DFT results

Crystal & Symmetry & System & Method & Remark & Result & observed \\
\hline
Ag1 Ba1 Bi1 & P6$_3$/mmc, No. 194 & - & GAM & - & lowest q = 0 optical phonon frequency ν$_{opt}$ (minus sign if imaginary) 26.05 cm-1 & - \\
K4 S1 Se1 & P4/mmm, No. 123 & - & LAK & - & ΔH$_f$ -1.29 eV/atom & - \\
Ca1 La1 Zn1 & I4mm, No. 107 & - & DFT-r2SCAN & - & electronic density of states near the Fermi level (within about 0.2 eV) 0.854 states/eV per atom; average electron speed at the Fermi level 2.903 10⁵ m/s; isotropically averaged Drude plasma energy 2.772 eV; ω$_p$ (basal plane) 3.251 eV; Drude plasma energy ħω_p along the c axis 1.381 eV; ρ × λ (directional average) 22.69 10⁻¹⁶ Ω m² & - \\
Cu2Ga3 & P-3m1 & +0.75% uniaxial strain along [0001] & DFT-PBEsol & without LO-TO splitting & highest phonon wavenumber at q = 0 (without LO–TO splitting) 223 cm-1 & - \\
P4 Te3 & R$\bar{3}$m, No. 166 & - & PET-OMAD-S (machine-learned potential) & without LO-TO splitting & highest phonon wavenumber at q = 0 (without LO–TO splitting) 307 cm-1 & - \\
C2 N3 Nb2 W3 & P3m1, No. 156 & - & r²SCAN+SOC & - & ΔH$_f$ -0.58 eV/atom & - \\
InS & Pnnm & -1.5% biaxial strain in the (010) plane & DFT-PBEsol & doubtful: it relaxed to a cell whose proportions differ from the given one's by over 8%; without LO-TO splitting & highest phonon wavenumber at q = 0 (without LO–TO splitting) 314 cm-1 & unstrained InS (Pnnm): highest zone-centre phonon = 317.6 cm⁻¹ (single crystal, 300 K, Raman scattering) \\
As1 Ga3 In1 N3 & Cm, No. 8 & +3% biaxial strain in the (010) plane & HISS & - & mean atomic volume 15.0 A^3/atom & - \\
Ba2CoAuN & P4/mmm & at 3 GPa & DFT-r2SCAN & - & lowest q = 0 optical phonon frequency ν$_{opt}$ (minus sign if imaginary) 34.64 cm-1 & - \\
SrCa5Se6 & C2/m & - & DFT-HSE06 & - & computed energy gap 3.05 eV & - \\
Cd4 S1 Te4 Zn1 & R3m, No. 160 & -1% biaxial strain in the (11-20) plane & DFT-r2SCAN & without LO-TO splitting & highest phonon wavenumber at q = 0 (without LO–TO splitting) 274 cm-1 & - \\
TaMo2AlB8 & P6/mmm & - & PBEsol+DMFT & - & computed energy gap 0.00 eV & - \\